According to r²SCAN, LiNbO3-type lithium metatantalate (under biaxial strain of -0.8% in the (10-10) plane) has a volume of 10.4 Å³/atom. Measurements on unstrained LiTaO3 (R3c) find a volume of 10.57 Å³/atom (293 K, diffraction).
According to optPBE-vdW, In2BNP2 (Cm, monoclinic) (in the Ga2BNP2 lattice) has a theoretical band gap of 0.00 eV.
According to r²SCAN, SrCa5S2Se4 (C2/m, monoclinic) has a static permittivity of 11.2.
At the r²SCAN level, MnZnSe2 (P-4m2, tetragonal) shows a largest spin moment on one atom of 4.110 μB.
According to CAM-B3LYP, CsNaAuBi (Ama2, orthorhombic) has a theoretical band gap of 2.98 eV.
At the HSE level, NaLaIn2Cl6 (R3, rhombohedral) shows an energy of formation of -1.77 eV/atom.
According to DFT-LDA, Zn5S4Te (Imm2) has a hole mass (harmonic mean over directions) of 0.415 m_e.
At the r²SCAN level, ordered Hg0.5Zn0.5S0.25Te0.75 (Pm, monoclinic) shows a lattice constant a of 7.517 Å, a lattice constant b of 4.348 Å, a lattice constant c of 7.635 Å, a density of 6.665 g/cm³, a mean distance to the nearest neighbour of 2.588 Å and a β of the conventional cell of 109.0 °.
According to GGA-PBEsol, RbIn2TlSe4 (P-6m2, hexagonal) (under biaxial strain of -1% in the (10-10) plane) (remark: doubtful) has a static permittivity of 20.2.
At the PET-OMat-S (machine-learned potential) level, Cu2HgGeS2Te2 (C2, monoclinic) (under biaxial strain of -1% in the (010) plane) shows a lowest optical phonon at the zone centre (negative if imaginary) of 37.08 cm⁻¹.
According to GGA-PBEsol, HfNb5Pd2 (Immm, orthorhombic) has a bulk modulus of 180 GPa.
At the HSE level, Mg5ZnTe6 (P-31m) shows a volume of 25.7 Å³/atom.